formula & symmetry & system & functional & V/N [A^3/atom] & expt. \\
\hline
YScAuGa & No. 131 & - & DFT-PBEsol & 20.6 & - \\
MgSiO$_3$ & No. 60 & ε$_{biax}$ = -3% in the (010) plane & DFT (LDA) & 10.2 & unstrained MgSiO3 (Pbcn): volume = 11.19 Å³/atom (diffraction) \\
ordered WSi$_{1.5}$Ge$_{0.5}$ & No. 38 & ε$_{biax}$ = +0.8% in the (001) plane & DFT-r2SCAN & 14.0 & - \\
TaZrSi$_2$ & No. 166 & - & DFT-PBEsol & 17.7 & - \\
Zn$_3$STe$_2$ & No. 139 & - & PET-MAD-S 1.6 (machine-learned potential) & 21.9 & - \\
ordered W$_{0.5}$Mo$_{0.5}$Si$_2$ & No. 12 & -3% [001] uniaxial strain & PET-MAD-S 1.6 (machine-learned potential) & 13.1 & - \\
LiGeNbO$_5$ & No. 62 & - & PET-OMAD-S (machine-learned potential) & 12.3 & volume = 12.18 Å³/atom (diffraction) \\
Co$_3$Cu & No. 187 & - & DFT-PBE & 11.1 & - \\
Ag3In4 & I4/mmm & -3% biaxial strain in the (001) plane & DFT (LDA) & 19.3 & - \\
BiSbSe$_2$Te & No. 160 & - & PET-OMAD-S+D3(BJ) (machine-learned potential) & 27.1 & - \\
ordered Zr$_{1.5}$Ti$_{0.5}$N & No. 6 & - & PET-MAD-S 1.6 (machine-learned potential) & 15.2 & - \\
RbNaH2O2 & Pm & - & DFT-PBEsol & 15.7 & - \\